First-principles data

Formula; Symmetry; Case; Functional; Remark; Result; experiment
Ag1 Au1 Cs2 Te2; P-6m2, hexagonal; -; WC; -; "elastic constant C44 13.74 GPa; Poisson's ratio (Hill average) 0.278; longitudinal speed of sound in a polycrystal 2.813 km/s; transverse speed of sound in a polycrystal 1.560 km/s; elastic Debye temperature 156.5 K"; -
C11b Cr2Al; I4/mmm, tetragonal; +1.5% [001] uniaxial strain; TM; -; "density of states within about 0.2 eV of the Fermi level 0.830 states/eV per atom; mean Fermi velocity 2.850 10⁵ m/s; energy relative to the unstrained cell 2.003 meV/atom; uniaxial stress, positive in tension 3.542 GPa"; -
Cu3 F1 S3 Te1; R3m, rhombohedral; -; DFT-HSE06; -; volume 19.0 Å³/atom; -
cubic perovskite potassium tantalate; -; initial space group P4mm; SevenNet-0+D3(BJ) (machine-learned potential); -; "Poisson's ratio (Hill average) 0.247; longitudinal speed of sound in a polycrystal 7.075 km/s; transverse speed of sound in a polycrystal 4.102 km/s; elastic Debye temperature 578.1 K"; Poisson's ratio 0.27, Debye temperature 594 K (cubic perovskite, from elastic constants)
Al7 As2 P1 Sb4; R3m, rhombohedral; under 2 GPa; r2SCAN0; -; calculated smallest direct gap 2.045 eV; -
MnS2; R-3m; -; DFT-HSE06; -; calculated band gap 0.51 eV; MnS2 (Pa-3): band gap 2.0 eV (approximate value quoted from Zhou et al.)
Ba3In2O6; I4/mmm; -0.75% uniaxial strain along [100]; DFT-PBEsol; -; volume 17.1 Å³/atom; unstrained Ba3In2O6 (I4/mmm): volume 17.33 Å³/atom (diffraction)
C10H6Cl2N2S2; P-1, triclinic; -; DD-r2SCANH; -; calculated smallest direct gap 4.809 eV; -
A15 Cr3Ge; -; -1% [111] uniaxial strain; MACE-MPA-0 (machine-learned potential); -; volume 12.0 Å³/atom; -
Au2 In1 S4 Sc1; P2221, orthorhombic; -; DFT-HSE06; -; calculated smallest direct gap 2.175 eV; -
Ge4 Hf1 Pd2 Ti1; P4mm, tetragonal; -; DFT-HSE06; -; bulk modulus 132 GPa; -
Ni1 O3 V1; R-3, rhombohedral; -; MACE-MPA-0 (machine-learned potential); without LO-TO splitting; highest zone-center phonon 606 cm-1; -